{"formula": "α-CF4", "sg": "C2/c", "measured": "volume = 13.32 Å³/atom (diffraction)", "xc": "DFT-LDA", "volume [Å³ per atom]": 10.9}
{"formula": "AuC₂N₃", "sg": "No. 63", "xc": "r2SCAN+D3(BJ)", "volume [Å³ per atom]": 13.7}
{"formula": "Mo₂WTaSe₈", "sg": "No. 187", "case": "ε_biax = +1.5% in the (0001) plane", "xc": "GFN1-xTB (tight binding)", "remark": "doubtful: it relaxed to a cell whose proportions differ from the given one's by over 8%", "volume [Å³ per atom]": 19.9}
{"formula": "C10H10Cl4N2Pt", "sg": "C2/m", "case": "at 3 GPa", "measured": "C10H10Cl4N2Pt (C2/m) at ambient pressure: volume = 11.74 Å³/atom (173 K, diffraction)", "xc": "rVV10", "volume [Å³ per atom]": 10.4}
{"formula": "NbRb₂Br₂I₄", "sg": "No. 12", "xc": "DFT (PBEsol)", "volume [Å³ per atom]": 36.8}
{"formula": "Ni₇Fe₂", "sg": "No. 189", "case": "ε_biax = -1.2% in the (101̄0) plane", "xc": "r2SCAN meta-GGA", "volume [Å³ per atom]": 10.7}
{"formula": "BaBi", "sg": "P-6m2", "xc": "r2SCAN meta-GGA", "volume [Å³ per atom]": 46.1}
{"formula": "Al₄InPSb₄", "sg": "No. 82", "case": "under 1 GPa", "xc": "DFT (PBEsol)", "volume [Å³ per atom]": 27.6}
{"formula": "IrTi₂", "sg": "No. 227", "case": "ε_biax = +2.4% in the (111) plane", "xc": "r2SCAN meta-GGA", "volume [Å³ per atom]": 16.7}
{"formula": "InK₂SbI₆", "sg": "No. 146", "xc": "r2SCAN meta-GGA", "volume [Å³ per atom]": 46.2}
{"formula": "Mg4Se2I3Br", "sg": "Cm", "xc": "PBEsol+D3", "volume [Å³ per atom]": 26.3}
{"formula": "Al₈As₃Sb₅", "sg": "No. 160", "case": "under 4 GPa", "xc": "r2SCAN meta-GGA", "volume [Å³ per atom]": 25.5}
{"formula": "Ta2W3N5", "sg": "Amm2", "case": "-1% biaxial strain in the (001) plane", "xc": "DFT (PBEsol)", "volume [Å³ per atom]": 10.2}
{"formula": "γ-TiAl", "sg": "P4/mmm", "xc": "BLYP", "volume [Å³ per atom]": 16.9}
{"formula": "Mg2Pt4B", "sg": "Cmmm", "case": "-3% biaxial strain in the (001) plane", "xc": "PET-OMAD-S (machine-learned potential)", "volume [Å³ per atom]": 14.2}
{"formula": "Al₃Ga₂B₃N₈", "sg": "No. 187", "xc": "rev-vdW-DF2", "volume [Å³ per atom]": 13.4}
{"formula": "Al₄Pt₂Pd", "sg": "No. 12", "xc": "SevenNet-0 (machine-learned potential)", "volume [Å³ per atom]": 16.2}
{"formula": "Ru₃Co₂Sc₆", "sg": "No. 71", "xc": "DFT (PBEsol)", "volume [Å³ per atom]": 16.7}
{"formula": "Sc3Rh2Pt", "sg": "P4/mmm", "case": "-3% biaxial strain in the (001) plane", "xc": "DFT-LDA", "volume [Å³ per atom]": 15.9}
{"formula": "NbHfS₂Te₂", "sg": "No. 156", "xc": "r2SCAN+rVV10", "volume [Å³ per atom]": 24.7}
{"formula": "Al₂NbTi₃", "sg": "No. 123", "xc": "revTPSS", "volume [Å³ per atom]": 16.3}
{"formula": "Bi₂Ti₆O", "sg": "No. 12", "xc": "DFT (PBEsol)", "volume [Å³ per atom]": 16.9}
{"formula": "AlIn₅Sb₆", "sg": "No. 156", "xc": "r2SCAN meta-GGA", "volume [Å³ per atom]": 34.2}
{"formula": "Al₃CuCo₄", "sg": "No. 99", "xc": "r2SCAN meta-GGA", "volume [Å³ per atom]": 12.0}